Q: What does PET-OMat-S (machine-learned potential) give for In5P3Sb2 in R3m?
A: The compression modulus is 45 GPa.

Task: estimate the GGA-PBE result for a (100) slab of monoclinic cobalt monogermanide (5.8 Å thick film) (remark: doubtful: the average over energy may be far from the value at the Fermi level itself, and can even change the other way).
Answer: density of electronic states g(E) within roughly 0.2 eV on either side of the Fermi level 0.870 states/eV per atom

Task: estimate the GGA-PBEsol result for a (110) film of GaBi (about 11 Å thick, with Sb for the outermost Bi).
Answer: computed bandgap energy 0.0 eV

Task: estimate the GGA-PBE result for Pd in Fm-3m.
Answer: cell parameter a 3.939 angstrom, ρ 11.56 g/cm3, mean NN distance 2.786 angstrom and minimum interatomic distance 2.786 angstrom
In the lab, it shows a = 3.89 Å (fcc, 298 K) and a density of 11.97 g/cm³ (cubic, 273.15 K).

Task: estimate the PET-OMAD-S+D3(BJ) (machine-learned potential) result for the (100) surface of CsRbSe in P4/nmm (8.6 Å film).
Answer: γ_surf 0.4 J/m²

Task: estimate the DFT-LDA result for a neutral S interstitial in WMoS2Se2 in P-6m2 (24-atom cell).
Answer: computed largest eigenvalue gap in the neighborhood of the Fermi level 0.336 eV and computed energy gap between occupied and unoccupied states 0.336 eV
In the lab, WMoS2Se2 (alloy, P63/mmc) shows an optical gap of 1.74 eV (nanostructure, UV-Vis absorbance).

Q: What does GGA-PBEsol give for a (001) slab of iron (Fe) in Fm-3m (10.3 Å thick film) (remark: doubtful)?
A: The mean NN distance is 2.339 angstrom, the extent of the slab's atomic coordinates along the surface normal is 8.385 angstrom and the minimum interatomic distance is 2.330 angstrom.

Task: estimate the r²SCAN result for HfTiSn2O8 in P3m1 (remark: doubtful: it includes the strain energy of another functional's geometry).
Answer: formation energy from the elements -2.4 eV per atom

Task: estimate the r2SCAN+rVV10 result for RuCoNi in P21/m.
Answer: net spin moment 0.9 μB per atom

Q: What does r2SCAN+D3(BJ)-ATM give for BaLi2GeSe4 in I-42m?
A: The volume is 25 Å^3/atom.

Q: What does r²SCAN give for a (0001) slab of SiGe in R-3m (12.9 Å film with H-terminated surfaces)?
A: The computed smallest valence-to-conduction band gap at the same k-point is 1.305 eV.

Task: estimate the GGA-PBEsol result for the (10-10) surface of AuCuSb2 in P-3m1 (7.4 Å film).
Answer: mean NN distance 2.623 angstrom, extent of the slab's atomic coordinates along the surface normal 5.866 angstrom and minimum interatomic distance 2.578 angstrom